Calculated properties

| compound | space group | case | theory | remark | result | measured |
|---|---|---|---|---|---|---|
| ilmenite-type MnGeO3 | - | - | PBEsol | - | largest spin moment on one atom 4.279 μB | ordered moment 4.6 μB (for Mn, at 4.2 K, by neutron diffraction, on a powder) |
| NaScAs2O7 | C2 | +1% biaxial strain in the (001) plane | PBEsol | - | energy relative to the unstrained cell 0.881 meV/atom; mean in-plane stress, positive in tension 1.216 GPa | - |
| LaPd4Al3 | C2/m | (0001)-plane biaxial strain: -2% | HSE06 | - | density of states within about 0.2 eV of the Fermi level 0.373 states/eV per atom | - |
| Cd6HgTe7 | R3m | - | r²SCAN | - | theoretical smallest direct gap 0.671 eV | - |
| Sn2Cu5S7 | C2 | (100)-plane biaxial strain: +1.2% | CHGNet 0.3.0 (machine-learned potential) | - | volume 20.0 Å³/atom | unstrained Sn2Cu5S7 (C2): volume 19.59 Å³/atom (293 K, diffraction) |
| Co4Cu5Ni | P2/m | +0.8% uniaxial strain along [100] | EV93 | - | magnetic moment 0.73 μB/atom | - |
| Hf3RuRh2 | P4/mmm | - | optB86b-vdW | - | formation energy -0.84 eV/atom | - |
| Ag7Cu | Fmmm | - | PBEsol | without LO-TO splitting | highest zone-center phonon 188 cm-1 | - |